DFT results

Crystal; Space group; Case; Functional; Result; expt.
TiOBr (titanium(III) oxybromide); Pmmn; -; DFT (LDA); spin moment at the Ti site 0.00 Bohr magnetons; -
NdGaO3 (neodymium gallium oxide); Pnma; -; r²SCAN0; NAC-corrected ω_max at Γ 736 cm-1; -
Ce6Si4S17; P-1; r2SCAN-optimized structure; CAM-B3LYP; theoretical band gap 6.5 eV; band gap 2.56 eV (triclinic)
corundum-type Ta2Mg4O9; -; -; RPBE; optical dielectric constant 3.78; -
ZnB12O24H10; P2_1/c; -; SCAN; theoretical direct band gap 6.43 eV; -
In5CoCe; P4/mmm; -; r²SCAN+rVV10; E_coh 3.55 eV per atom; -
YbCl2 (ytterbium dichloride); Pbca; -; DFT (LDA); formation energy per atom -2.5 eV per atom; formation enthalpy -191.1 kcal/mol (298 K)
2H-SnS2; P-3m1; -; rev-vdW-DF2; "aggregate shear modulus 21.2 GPa; Young's modulus (isotropic average) 52.6 GPa; ν (polycrystalline) 0.242; elastic modulus C11 121 GPa; elastic modulus C12 31.9 GPa; elastic modulus C13 13.2 GPa"; -
Sr2Nb2O7; Cmc21; -; B3LYP; optical dielectric constant 4.03; -
Ga3Nd3Ge2O10S3; P-62c; -; SCAN; "lattice constant a 10.049 angstrom; c lattice constant 7.343 angstrom"; a = 10.016, c = 7.337 Å (hexagonal, single crystal)
YSAG (yttrium scandium aluminium garnet); -; -; B3LYP; lattice constant a 12.412 angstrom; a = 12.324 Å
C14 zirconium dialuminide; -; -; vdW-DF-cx; V/N 17 Å3/atom; -
NaSb; P2_1/c; -; DFT-HSE06; V/N 30 Å3/atom; volume 29.80 Å³/atom (diffraction)
Heusler GaHfNi2; -; -; revPBE+D3; V/N 14 Å3/atom; volume 13.81 Å³/atom (diffraction)
TiOCl (titanium(III) oxide chloride); Pmmn; -; r²SCAN+D4; "lattice constant a 3.365 angstrom; cell length b 3.763 angstrom; c lattice constant 8.106 angstrom"; a = 3.361, b = 3.786, c = 8.045 Å (diffraction, on the paper's own axes)
beta-gallium monosulfide; P6_3/mmc; -; DFT-PBE; "lattice constant a 3.631 angstrom; c lattice constant 17.609 angstrom"; a = 3.59, c = 15.44 Å (α, hexagonal)